Calculated properties

PBE run on ordered Hf0.5Zr0.5O2 (#7), -0.75% biaxial strain in the (100) plane finished: longest distance from O to its first shell of neighbours = 2.266 Å, strain normal to the (100) plane = 0.560 %
HSE06@PBE run on B2SbAs (P-4m2) finished: theoretical smallest direct gap = 1.442 eV
MACE-MPA-0 (machine-learned potential) run on Cd2Ta2O7 (Fd-3m) finished: volume = 13.3 Å³/atom; vs expt.: volume = 12.71 Å³/atom (diffraction)
PBE run on HfTi2VO8 (P2), +2% uniaxial strain along [010], other dimensions held (remark: doubtful) finished: density of states within about 0.4 eV of the Fermi level = 0.263 states/eV per atom, spin polarisation near the Fermi level = 93.66 %
MACE-MPA-0 (machine-learned potential) run on In3GaAl2Sb6 (#115) finished: lowest optical phonon at the zone centre (negative if imaginary) = 34.54 cm⁻¹
LDA run on RhCuAl4 (#123) finished: density of states within about 0.2 eV of the Fermi level = 0.454 states/eV per atom
SevenNet-0 (machine-learned potential) run on ordered CdSe0.5Te0.5 (#115) finished: shear modulus (Hill average) = 9.79 GPa, Young's modulus (Hill average) = 26.96 GPa, energy relative to the P3m1 structure = -5.53 meV/atom, Poisson's ratio (Hill average) = 0.377, longitudinal speed of sound in a polycrystal = 3.023 km/s, transverse speed of sound in a polycrystal = 1.344 km/s
PBEsol run on Ba2CeCrS6 (P4/mmm) finished: density = 4.393 g/cm³, mean distance to the nearest neighbour = 2.602 Å, lattice constant a = 5.062 Å, lattice constant c = 9.723 Å, mean distance from the Cr site to its 6 nearest neighbours = 2.431 Å
PET-OMat-S (machine-learned potential) run on Ti2Al3 (#166) finished: formation energy = -0.18 eV/atom
LDA run on CuGaF4 (#65) (remark: doubtful) finished: density of states within about 0.2 eV of the Fermi level = 0.227 states/eV per atom
HSE06 run on SrPbSn2O6 (#123) finished: theoretical smallest direct gap = 4.112 eV
LDA+U run on ordered BaZr0.5Ti0.5O3 (#38), +1% uniaxial strain along [100], other dimensions held finished: mean electron effective mass = 0.69 m_e
r2SCAN run on CuIn (#156) (remark: doubtful) finished: density of states within about 0.2 eV of the Fermi level = 0.368 states/eV per atom, mean Fermi velocity = 9.145 10⁵ m/s
LDA run on Sc3LaN (#221) finished: density of states within about 0.2 eV of the Fermi level = 1.194 states/eV per atom, shear modulus (Hill average) = 32.47 GPa, Young's modulus (Hill average) = 86.48 GPa, elastic constant C11 = 109.2 GPa, elastic constant C12 = 73.85 GPa, elastic constant C44 = 48.73 GPa
SevenNet-l3i5 (machine-learned potential) run on ordered SnS0.8Te0.2 (#87) finished: volume = 26.3 Å³/atom
PBEsol run on VS (Cmcm) finished: volume = 12.9 Å³/atom; vs expt.: VS (P63/mmc): volume = 14.21 Å³/atom (diffraction)